First-principles data

| Compound | Space group | measured | Functional | Remark | Formation energy [eV/atom] |
|---|---|---|---|---|---|
| Ag4Sn | No. 87 | - | SevenNet-l3i5 (machine-learned potential) | - | -0.02 |
| Ti3TaW4 | No. 35 | - | optB88-vdW | doubtful: it includes the strain energy of another functional's geometry | -0.01 |
| MgLa3Ce3Sn | No. 115 | - | PET-OMat-S (machine-learned potential) | - | -0.15 |
| LiTiTe2 | No. 164 | - | BEEF-vdW | doubtful: it includes the strain energy of another functional's geometry | -0.81 |
| InGa7P5As3 | No. 8 | - | HSE06 | - | -0.47 |
| Ti2Ni | No. 227 | formation enthalpy = -75.8 kJ/mol (give or take 0.018, by solution calorimetry) | MS1 | doubtful: it includes the strain energy of another functional's geometry | -0.31 |
| Mg3Ag3Zn2 | No. 71 | - | vdW-DF-C09 | doubtful: it includes the strain energy of another functional's geometry | -0.16 |
| GdPdCd | No. 189 | - | BEEF-vdW | doubtful: it includes the strain energy of another functional's geometry | -0.63 |
| TiPd4 | No. 87 | - | r2SCAN-L | doubtful: it includes the strain energy of another functional's geometry | -0.44 |
| PrNiGe2 | No. 63 | - | optPBE-vdW | doubtful: it includes the strain energy of another functional's geometry | -0.68 |
| V4Co5 | I4/mmm | - | SevenNet-0 (machine-learned potential) | - | -0.16 |
| RuSnPb7 | No. 174 | - | r2SCAN+SOC | - | 0.10 |
| Pb3SSe2 | No. 11 | - | HSE06 | - | -0.59 |
| CaCo2SiGe | No. 107 | - | optB88-vdW | doubtful: it includes the strain energy of another functional's geometry | -0.57 |
| BaMgAg | Pnma | - | PBEsol | - | -0.21 |
| Sb2S2Te | No. 166 | - | LDA | doubtful: it includes the strain energy of another functional's geometry | -0.19 |
| Be2GeSiP4 | No. 82 | - | SCAN | - | -0.41 |
| SnSi2Ge3 | C2/m | - | LAK | doubtful: it includes the strain energy of another functional's geometry | 0.12 |
| Co2Sb2TeS | No. 4 | - | revTPSS | doubtful: it includes the strain energy of another functional's geometry | -0.25 |
| Nb2NiAl3 | P63/mmc | - | PET-OMat-S (machine-learned potential) | - | -0.51 |
| Sn2ZnO3 | No. 31 | - | r²SCAN | - | -1.31 |
| W2MoCrN4 | No. 187 | - | r²SCAN | - | -0.33 |
| IrPtPd4Ge8 | No. 2 | - | PBEsol | - | -0.38 |
| Ga8P6AsSb | Amm2 | - | PET-MAD-S 1.6+D3(BJ) (machine-learned potential) | - | -0.43 |